DFT results

tetragonal In2MgTe4 (I-42m)
functional: HSE06
computed band gap: 1.52 eV

IrSbP (P21212)
functional: HSE06
computed band gap: 0.70 eV

tetragonal Pd2Mn3F10 (P4_2/mnm)
functional: r2SCAN+U
computed band gap: 1.43 eV

trigonal MoZnO4 (P3_121)
functional: HSE06
computed band gap: 5.59 eV
measured: MoZnO4 (wolframite, P2/c): band gap = 3.22 eV

AgMnRuBr6 (P312)
functional: r2SCAN+U+rVV10
computed band gap: 0.26 eV

hexagonal V2TiB6 (P6/mmm)
functional: PBE
computed band gap: 0.00 eV

orthorhombic NiLiPO4 (Cmcm)
functional: HSE06
computed band gap: 5.05 eV
measured: NiLiPO4 (Pnma): optical gap = 5.1 eV (powder, main absorption edge in diffuse reflectance)

orthorhombic VI2 (Pnnm)
functional: HSE06
computed band gap: 2.93 eV

cubic Al2BeS4 (Fd-3m)
functional: HSEsol
computed band gap: 3.07 eV

double perovskite TaGdBa2O6 (I4/m)
functional: r2SCAN
computed band gap: 3.89 eV

BaMg2Br6 (P-31m)
functional: DD-r2SCANH with spin-orbit coupling
computed band gap: 7.12 eV

2H-NbSe2 (P6_3/mmc)
functional: HSE06
computed band gap: 0.00 eV
measured: band gap = 0 eV (a metal, no gap)

LiCaF3 (Pnma)
functional: HSE06
computed band gap: 10.38 eV

TlMn3GaO8 (R-3m)
functional: HSE06
computed band gap: 2.98 eV

cubic Ni4ScY (F-43m)
functional: r2SCAN
computed band gap: 0.00 eV

trigonal Cd4HgSe5 (P3m1)
functional: HSE06
computed band gap: 0.95 eV